DFT results

Calculations on WNi₄ (I4/m, no. 87) with r2SCAN yield a cell length a of 5.684 Å, a c-axis lattice parameter of 3.515 Å, a calculated density of 12.24 g/cm3 and a mean distance to the closest neighbouring atom of 2.509 Å. In the lab, it shows a = 5.73 Å (tI10). With r2SCAN, we obtain for CoPtSi₂ (Pmc2₁, no. 26) a cell length a of 3.386 Å, a unit-cell parameter b of 5.912 Å, a c-axis lattice parameter of 5.270 Å, a calculated density of 9.765 g/cm3 and a mean distance to the closest neighbouring atom of 2.287 Å. Calculations on RuSn₂ (I4/mcm, no. 140) (-1% isotropic strain within the (110) plane) with r2SCAN yield a cell length a of 6.373 Å, a c-axis lattice parameter of 5.709 Å, a calculated density of 9.698 g/cm3, a mean distance to the closest neighbouring atom of 2.776 Å, a shortest Sn nearest-neighbour distance of 2.768 Å and a largest Sn–ligand distance in the first coordination shell of 3.530 Å. Measurements on unstrained RuSn2 (I4/mcm) find a = 6.389, c = 5.693 Å (diffraction). With r²SCAN+rVV10, we obtain for WOF₃ (Cmcm, no. 63) (+2.4% isotropic strain within the (100) plane) (remark: doubtful: two programs disagree under rVV10) a cell length a of 8.069 Å and a shortest W nearest-neighbour distance of 1.850 Å. With r2SCAN, we obtain for calcite (CaCO₃) (+0.75% isotropic strain within the (10-10) plane) a cell length a of 5.004 Å, a c-axis lattice parameter of 17.09 Å, a calculated density of 2.672 g/cm3, a mean distance to the closest neighbouring atom of 1.507 Å, a shortest Ca nearest-neighbour distance of 2.366 Å and a largest Ca–ligand distance in the first coordination shell of 2.374 Å. In experiments on unstrained CaCO3 (calcite, R-3c), a = 4.99, c = 17 Å and the density is 2.72 g/cm³ (specific gravity). With HSE06, we obtain for AgTaO₃ (R-3c, no. 167) a cell length a of 5.531 Å, a c-axis lattice parameter of 13.76 Å, a calculated density of 9.206 g/cm3 and a mean distance to the closest neighbouring atom of 2.085 Å. In experiments on AgTaO3 (perovskite type), the density is 9.244 g/cm³ (X-ray cell volume). With r2SCAN, we obtain for MgInBi (F-43m) a cell length a of 7.057 Å, a calculated density of 6.579 g/cm3 and a mean distance to the closest neighbouring atom of 3.056 Å. With PBEsol, we obtain for LaSc₄ (I4/mmm, no. 139) (uniaxial [001] strain of +2.4%) a cell length a of 3.274 Å, a c-axis lattice parameter of 24.04 Å, a calculated density of 4.109 g/cm3, a mean distance to the closest neighbouring atom of 3.240 Å, a shortest Sc nearest-neighbour distance of 3.232 Å and a largest Sc–ligand distance in the first coordination shell of 3.500 Å.